Crystal	Space group	Case	Method	Remark	Result	expt.
Au3PdSn3	R-3, rhombohedral	-	PET-OMat-S (machine-learned potential)	-	bulk modulus B 58 GPa	-
AlF6InPb	P312, trigonal	-	DD-r2SCANH	-	calculated band gap 5.52 eV	-
C12H12N2Te2	P-1, triclinic	+3% [001] uniaxial strain, lateral dimensions fixed	r2SCANh	-	calculated minimum direct band gap 2.146 eV	-
BaSrPd2Rh4In8	P2/m	-	HSE06 hybrid DFT	-	enthalpy of formation -0.58 eV atom⁻¹	-
BCW4	P2/c, monoclinic	(100) biaxial strain, ε = -0.75%	r2SCAN meta-GGA	-	lattice parameter a 4.755 Å; unit cell dimension b 6.077 Å; lattice constant c 5.255 Å; mass density 16.58 g cm⁻³; average nearest-neighbor distance ⟨dNN⟩ 2.117 Å; min. W–1NN distance 2.100 Å	-
CsNbSe4Tl2	I-42m, tetragonal	-	r2SCAN meta-GGA	-	enthalpy of formation -0.94 eV atom⁻¹	-
K2O2Pd	Cmc21, orthorhombic	-	revTPSS	doubtful: it includes the strain energy of another functional's geometry	enthalpy of formation -0.99 eV atom⁻¹	-
BeHgSe5Zn3	C2, monoclinic	Imm2 ordering, 20% unlike pairs	PET-OMat-S (machine-learned potential)	-	atomic volume 23.5 Å³/atom	-
BaGeNa2SSe3	Cmm2, orthorhombic	-	DFT (PBEsol)	-	electron effective mass 0.45 mₑ	-
inverse perovskite InNSc3	-	(111) biaxial strain, ε = -1.2%	PET-OMAD-S (machine-learned potential)	-	atomic volume 16.9 Å³/atom	unstrained InNSc3 (Pm-3m): volume = 17.60 Å³/atom (diffraction)
Cu2CdSiSe2Te2	Fmm2	-	SG4	-	bulk modulus B 62 GPa	-
Ga2GeSe5	Cmcm, orthorhombic	-	DFT (PBEsol)	-	enthalpy of formation -0.27 eV atom⁻¹	-
AgAlSe2	Amm2	-	DFT (PBEsol)	doubtful: it relaxed to a cell whose proportions differ from the given one's by over 8%	atomic volume 24.6 Å³/atom	AgAlSe2 (I-42d): volume = 23.83 Å³/atom (diffraction)
TaSe2 (tantalum diselenide)	Fmm2, orthorhombic	(010) biaxial strain, ε = -1%	r2SCAN-L	-	calculated band gap 0.00 eV	unstrained TaSe2 (2H, P63/mmc): band gap = 0 eV (a metal, no gap)
NiPdSn2Sr	P4/nmm, tetragonal	-	PET-OMat-S (machine-learned potential)	-	enthalpy of formation -0.56 eV atom⁻¹	-
Hg4MgS5	P63mc, hexagonal	-	SOGGA11-X	doubtful: it includes the strain energy of another functional's geometry	energy difference ΔE with respect to the P3m1 arrangement having 20% dissimilar-atom pairs 0.137 meV/atom	-